First-principles data

Q: What does r²SCAN give for Sn2Si4CGe5 (Cm, no. 8) (at 2 GPa)?
A: The atomic volume is 21 Å^3/atom.

Task: estimate the GGA-PBE result for Ho4CoGa12 (Im-3m, no. 229).
Answer: E_form -0.5 eV atom⁻¹

Q: What does GGA-PBEsol give for SnBi (Fm-3m, no. 225) (remark: doubtful)?
A: The average Fermi velocity is 13.17 10⁵ m/s.

Task: estimate the GGA-PBEsol result for BaPbSn2O6 (P4/mmm) (at 10 GPa) (remark: doubtful).
Answer: direction-averaged hole mass mh (harmonic mean) 1.354 m_0

Task: estimate the GGA-PBE result for ordered Hf0.5Ti0.5Si (Pmn21, no. 31) (-2.25% biaxial strain in the (001) plane, other dimensions held).
Answer: calculated bandgap 0.0 eV

Task: estimate the GGA-PBE result for W2MoO9 (Cmmm, no. 65) (+0.8% biaxial strain in the (100) plane) (remark: doubtful: the gap is so narrow that the bands may be inverted).
Answer: direction-averaged hole mass mh (harmonic mean) 1.933 m_0

Q: What does r²SCAN give for Cd2SnSiO6 (R3, no. 146)?
A: The mass per unit volume is 6.684 g/cm^3, the avg. NN distance rNN is 1.917 Å, the length of lattice vector a is 5.211 Å, the cell parameter along the c axis is 14.82 Å and the mean Cd-site bond distance (CN = 6) is 2.342 Å.

Task: estimate the Vashishta (force field) result for zinc-blende InP (F-43m, no. 216) (-2.25% uniaxial strain along [110]).
Answer: elastic strain energy 3.415 meV atom⁻¹ and σ (uniaxial, tension positive) -1.917 GPa

Task: estimate the GGA-PBE result for a two-dimensional crystal of WTe2 (+0.8% uniaxial strain in its plane, at right angles to a shortest lattice vector).
Answer: electron affinity (EA) 3.7 eV

Task: estimate the MACE-MPA-0 (machine-learned potential) result for BaPt3O6 (Cmmm, no. 65).
Answer: lowest zone-centre optic mode frequency (negative when imaginary) 69.62 cm⁻¹

Q: What does MACE-MPA-0 (machine-learned potential) give for TiHf2NbO8 (P2)?
A: The atomic volume is 13 Å^3/atom.

Task: estimate the GGA-PBE result for θ-Al2O3 (C2/m, no. 12) (+3.38% shear strain between [001] and [010]).
Answer: lowest zone-centre optic mode frequency (negative when imaginary) 184.6 cm⁻¹

Q: What does GGA-PBE give for TaSbO5 (I4mm, no. 107) (at 3 GPa)?
A: The calculated bandgap is 1.9 eV.

Task: estimate the PBE+D3(BJ) result for ordered MoSe1.5Te0.5 (P3m1, no. 156).
Answer: electron effective mass 0.52 m_0

Q: What does GGA-PBE give for Ga2AlN3 (R3) (-1.2% biaxial strain in the (0001) plane)?
A: The calculated bandgap is 2.5 eV.
When Ga2AlN3 (alloy, P63mc) is measured, the band gap is 4.09 eV (film, photoluminescence peak).

Task: estimate the PET-OMAD-S (machine-learned potential) result for TaNb3As2Sb2 (Cm, no. 8) (remark: without LO-TO splitting).
Answer: ω_max(Γ) 274 cm⁻¹